First-principles data

1. TaOCl2 (space group C2/m): r2SCAN+rVV10 computed band gap 1.13 eV
2. CaZn2Si2 (space group I4/mmm): r2SCAN computed band gap 0.00 eV
3. C10H6OS2 (space group P212121, no. 19): HSE06 computed band gap 3.23 eV
4. K3Np2S6Zr (space group C2/m, no. 12): HSE06 computed band gap 0.17 eV
5. Mn2NiSe4 (space group Fd-3m, no. 227): HSE06 computed band gap 0.00 eV
6. Ag2AlCuO4 (space group P2/m, no. 10): HSE06 computed band gap 1.41 eV
7. BaHgSnS4 (space group Ama2): HSE06 computed band gap 2.92 eV; vs experiment: band gap 2.77 eV (powder)
8. RhZn8 (space group I4/mmm, no. 139): r2SCAN computed band gap 0.00 eV